Computed values

| Formula | Symmetry | Method | Longitudinal speed of sound [km/s] | Transverse speed of sound [km/s] | Debye temperature [K] | expt. |
|---|---|---|---|---|---|---|
| tetragonal CdSiP<sub>2</sub> | I-42d, #122 | r²SCAN+rVV10 | 5.96 | 3.25 | 387 | Debye temperature 282 K (chalcopyrite) |
| Fe3Si | Fm-3m | r²SCAN+D3 | 5.94 | 2.84 | 390 | Debye temperature 477 K |
| cubic Ce<sub>3</sub>Pd<sub>3</sub>Bi<sub>4</sub> | I-43d, #220 | PBE+D3 | 3.57 | 1.89 | 217 | - |
| tetragonal CaWO<sub>4</sub> | I4<sub>1</sub>/a, #88 | revPBE | 4.22 | 2.24 | 308 | longitudinal speed of sound 4.616 km/s (tetragonal, 293 K, Hill average of measured adiabatic single-crystal elastic constants), transverse speed of sound 2.466 km/s (tetragonal, 293 K, Hill average of single-crystal elastic constants), Debye temperature 355 K |
| pyrite-type NiSe<sub>2</sub> | Pa-3, #205 | AM05 | 4.91 | 2.59 | 339 | Debye temperature 297 K (calorimetric, low-temperature limit) |
| bcc V | - | RPBE | 6.01 | 2.43 | 337 | longitudinal speed of sound 6.03 km/s (bcc, polycrystal, powder-sintered, textured), transverse speed of sound 2.785 km/s (polycrystal, ultrasonic), Debye temperature 390 K (bcc, mean value) |
| berthierite (FeSb<sub>2</sub>S<sub>4</sub>) | - | optB88-vdW | 4.22 | 2.38 | 286 | Debye temperature 247 K (orthorhombic berthierite, ceramic, calorimetric, heat capacity below 6 K) |
| tetragonal ZrSiS | P4/nmm, #129 | vdW-DF2 | 6.58 | 3.94 | 487 | - |